Computed values

Crystal & Space group & Functional & ΔE$_{f}$ [eV atom⁻¹] & measured \\
\hline
CaAcHg2 & Fm-3m & r2SCAN & -0.6 & - \\
Tb$_{2}$SiO$_{4}$Se & Pbcm & r2SCAN & -3.3 & - \\
VPt3 & Pm-3m & r2SCAN & -0.5 & VPt3 (I4/mmm): formation enthalpy = -110 kJ/mol (direct synthesis calorimetry at 1473 K) \\
cubic HgTe & F$\bar{4}$3m & r2SCAN+rVV10 & -0.2 & formation enthalpy = -33.9 kJ/mol (298 K) \\
Th$_{5}$Gd & Cmmm & r2SCAN & 0.0 & - \\
B1 ThAs & - & r2SCAN & -1.6 & - \\
NbTa$_{2}$Te$_{6}$ & P$\bar{3}$1m & vdW-DF3-opt2 & -0.3 & - \\
Bi$_{8}$Ga$_{15}$CoP$_{8}$ & C2 & r2SCAN+rVV10 & -0.2 & - \\
Zr2Co3Si5 & Ibam & r2SCAN & -0.7 & - \\
RuMo$_{3}$B$_{3}$ & Cmcm & r2SCAN & -0.4 & - \\
VMg$_{4}$O$_{5}$ & I4/m & r2SCANh & -2.9 & - \\
Ti$_{5}$LiTe$_{10}$ & P$\bar{1}$ & r2SCAN+rVV10 & -0.9 & - \\